DFT results

Crystal  Space group  System  Functional  Result  measured
ordered Mg0.6Hg0.4Se  I-4m2, tetragonal  -  r2SCANh  theoretical band-gap energy 1.48 eV  -
ordered GaSb0.75P0.25  I-42m, tetragonal  -  r2SCAN+rVV10  modulus of rigidity 39 GPa; E-modulus 97 GPa  -
scheelite HfGeO4  -  -  HSE06  theoretical band-gap energy 6.21 eV  -
In2SnTe  I-42d  -  HSE06  phonon MFP at 50% of cumulative κ_L at 300 K from the HSE06 Boltzmann transport equation 78.4 nm; four-phonon scattering rate normalized to the total rate for heat-carrying phonons at 300 K (BTE at the HSE06 level) 17.7 %  -
MnIr2  Cm  -  r2SCAN  density ρ 17.36 g cm⁻³; energy above the convex hull of competing phases 46 meV/atom; cohesive energy 6.09 eV/atom; N(E_F) 0.64 per eV per atom  -
LiBeP  P4/nmm, tetragonal  start: r²SCAN, carriers: holes  G0W0@r2SCAN  G₀W₀ quasiparticle hole mass in the direction of smallest mass 0.31 m₀; maximum directional hole effective mass (G₀W₀) 0.97 m₀; assured m*_DOS,h (G₀W₀) 1.41 m₀; G₀W₀ valence-band complexity factor 8.2; assured Fermi surface complexity factor for holes from G0W0 6.5  -
Ca2Pd2Bi (010) surface  Immm, orthorhombic  -  r2SCAN  surface energy γ 0.83 J/m2  -
delta-NbNi3  -  -  r2SCAN  formation energy per atom -0.28 eV/atom  formation enthalpy -130 kJ/mol (give or take 0.049, by calorimetry)